Calculated properties

Task: estimate the PET-OMat-S (machine-learned potential) result for LiCrTe2 in P-3m1.
Answer: formation enthalpy -0.55 eV/atom

Task: estimate the DFT (PBE) result for AlY<sub>2</sub>N<sub>3</sub> in I4/mmm, tetragonal.
Answer: mean atomic volume 13.1 Å³/atom

Task: estimate the DFT (r2SCAN) result for B1 yttrium(III) nitride.
Answer: mean atomic volume 14.7 Å³/atom
In experiments on YN (Fm-3m), the volume is 14.50 Å³/atom (diffraction).

Task: estimate the DFT (LDA) result for ordered WSe<sub>0.25</sub>Te<sub>1.75</sub> in P3m1, trigonal (-3% uniaxial strain along [1-100]) (remark: doubtful).
Answer: directionally averaged hole effective mass (harmonic mean) 0.624 mₑ